Simulation summary

| compound | symmetry | theory | volume [A^3/atom] | lab value |
|---|---|---|---|---|
| RbLi2SbBr6 | #148 | PBEsol | 33 | - |
| ordered Hf0.5Zr0.5Se2 | #10 | HSE06+D3(BJ) | 24 | - |
| KZnP | #187 | PET-OMat-S (machine-learned potential) | 25 | KZnP (P63/mmc): volume 24.48 Å³/atom (diffraction) |
| MAB phase Mo2AlB2 | #65 | PBEsol | 11 | - |